Computed values

## Ag3HgBr3 (No. 12)
r2SCAN+rVV10 results
theoretical energy gap: 1.06 eV

## MgBe2N2 (P-3m1)
HSE06 results
theoretical energy gap: 5.41 eV

## SrTa2Sb2O9 (I4/mmm)
HSE06 results
theoretical energy gap: 2.93 eV

## La4CoSn (No. 12)
PBEsol results
theoretical energy gap: 0.00 eV

## ZnMo2O7 (No. 4)
r²SCAN results
theoretical energy gap: 3.67 eV

## CaTi2SnO6 (Amm2)
HSE06 results
theoretical energy gap: 2.87 eV

## Sn3MoO6 (No. 15)
r2SCAN+rVV10 results
theoretical energy gap: 1.63 eV

## InAl2N3 (No. 36)
HSE06 results
theoretical energy gap: 3.51 eV

## half-Heusler ZrPdSn
HSE06 results
theoretical energy gap: 0.67 eV

## Ti2NbZn (No. 139)
r2SCAN+rVV10 results
theoretical energy gap: 0.00 eV

## Ti2WGa (P4/mmm)
r²SCAN results
theoretical energy gap: 0.00 eV

## GaGeO3 (No. 162)
r²SCAN results
theoretical energy gap: 3.06 eV

## Bi3B5O12 (No. 62)
G0W0 with spin-orbit coupling results
theoretical energy gap: 5.14 eV

## ordered Cd0.2Zn0.8Te0.8S0.2 (No. 44)
HSE06 results
theoretical energy gap: 2.02 eV

## scheelite-type LuVO4 (I41/a)
TASK results
theoretical energy gap: 3.30 eV
lab value: LuVO4 (I41/amd): band gap 3.76 eV (optical absorption)

## ZnAl2GeN4 (No. 31)
HSE06 results
theoretical energy gap: 4.47 eV

## alpha-PbO2-type GeO2 (Pbcn)
HSE06 results
theoretical energy gap: 3.98 eV
lab value: GeO2 (rutile, P42/mnm): optical gap 5.35 eV (direct-allowed transition)

## Ga4GeAs2Se (No. 121)
HSE06 results
theoretical energy gap: 1.35 eV

## In4S3 (No. 58)
HSE06 results
theoretical energy gap: 1.03 eV

## pyrite-type SnO2 (Pa-3)
HSE06 results
theoretical energy gap: 2.57 eV
lab value: SnO2 (P42/mnm): band gap 3.7 eV (n-type)

## CrTiTaO6 (No. 102)
r²SCAN results
theoretical energy gap: 1.78 eV

## chalcopyrite CuGaTe2
r2SCAN+rVV10 results
theoretical energy gap: 0.76 eV
lab value: band gap 1.23 eV (chalcopyrite)

## Ag2BeSnSe4 (I-4)
an optimally tuned hybrid with spin-orbit coupling results
theoretical energy gap: 1.67 eV

## Mn3Co4Ga (No. 123)
r²SCAN results
theoretical energy gap: 0.00 eV